First-principles data

With r²SCAN, we obtain for Mn$_2$ThB$_2$ [I4/mmm] a modulus of elasticity in shear of 98 GPa and a Young's modulus of elasticity of 236 GPa. With r²SCAN+U, we obtain for CuO [P4/mbm] a modulus of elasticity in shear of 38 GPa and a Young's modulus of elasticity of 106 GPa. As measured, CuO (C2/c) has a shear modulus of 47 GPa (polycrystal, measured elastic data extrapolated to full density) and a Young's modulus of 125 GPa (polycrystal, measured elastic data extrapolated to full density). With r²SCAN+U, we obtain for VSn$_2$ZnO$_6$ [R3] a modulus of elasticity in shear of 68 GPa and a Young's modulus of elasticity of 181 GPa. With r²SCAN, we obtain for Ag4CdFe2TiO8 [C2/m] a modulus of elasticity in shear of 33 GPa and a Young's modulus of elasticity of 93 GPa. With r²SCAN, we obtain for TlRuV$_6$ [Pm$\bar{3}$] a modulus of elasticity in shear of 80 GPa and a Young's modulus of elasticity of 211 GPa. With r²SCAN, we obtain for Mn$_8$V$_7$Si [R3m] a modulus of elasticity in shear of 81 GPa and a Young's modulus of elasticity of 190 GPa. With r²SCAN+U, we obtain for Co$_2$Fe$_6$VO$_{20}$P$_3$ [Pm] a modulus of elasticity in shear of 48 GPa and a Young's modulus of elasticity of 128 GPa. Calculations on TcNi2B2 [C2/m] with r²SCAN yield a modulus of elasticity in shear of 127 GPa and a Young's modulus of elasticity of 332 GPa. Calculations on Sr4Ni2O7 [C2/m] with r²SCAN+U yield a modulus of elasticity in shear of 60 GPa and a Young's modulus of elasticity of 153 GPa. With r²SCAN, we obtain for CoNi5Si3 [Amm2] a modulus of elasticity in shear of 86 GPa and a Young's modulus of elasticity of 229 GPa. Calculations on GaMn$_4$V$_2$Nb [I4/mmm] with r²SCAN yield a modulus of elasticity in shear of 73 GPa and a Young's modulus of elasticity of 180 GPa. Calculations on Mg3(BO3)2 [Pnnm] with r²SCAN yield a modulus of elasticity in shear of 86 GPa and a Young's modulus of elasticity of 213 GPa. With r²SCAN, we obtain for GaMn$_2$Po [I4/mmm] a modulus of elasticity in shear of 17 GPa and a Young's modulus of elasticity of 42 GPa. Calculations on K3Ti4(CN2)8 [P-3m1] with r²SCAN yield a modulus of elasticity in shear of 24 GPa and a Young's modulus of elasticity of 63 GPa. With r²SCAN, we obtain for Fe$_7$Mo$_2$Ta$_4$ [R$\bar{3}$m] a modulus of elasticity in shear of 109 GPa and a Young's modulus of elasticity of 275 GPa. Calculations on NiAs-type CrSe [P63/mmc] with r²SCAN yield a modulus of elasticity in shear of 22 GPa and a Young's modulus of elasticity of 61 GPa. Calculations on Sr$_2$AlGeRu$_2$O$_{10}$ [P2/c] with r²SCAN yield a modulus of elasticity in shear of 46 GPa and a Young's modulus of elasticity of 124 GPa. With r²SCAN, we obtain for Rb2W2O3(O2)4·3H2O [P-1] a modulus of elasticity in shear of 10 GPa and a Young's modulus of elasticity of 27 GPa. With r²SCAN+U, we obtain for V3BrF7 [P42/mmc] a modulus of elasticity in shear of 25 GPa and a Young's modulus of elasticity of 65 GPa. Calculations on Al$_3$CoO$_6$ [R32] with r²SCAN yield a modulus of elasticity in shear of 165 GPa and a Young's modulus of elasticity of 408 GPa. Calculations on Ba$_5$Sb$_4$ [Cmce] with r²SCAN+rVV10 yield a modulus of elasticity in shear of 16 GPa and a Young's modulus of elasticity of 40 GPa. Calculations on K$_8$SrCaW$_4$ReO$_{24}$As [P1] with r²SCAN yield a modulus of elasticity in shear of 13 GPa and a Young's modulus of elasticity of 33 GPa. Calculations on BiCo2O6 [P-31m] with r²SCAN yield a modulus of elasticity in shear of 87 GPa and a Young's modulus of elasticity of 213 GPa. Calculations on FeMo$_2$Ti [F$\bar{4}$3m] with r²SCAN yield a modulus of elasticity in shear of 74 GPa and a Young's modulus of elasticity of 196 GPa.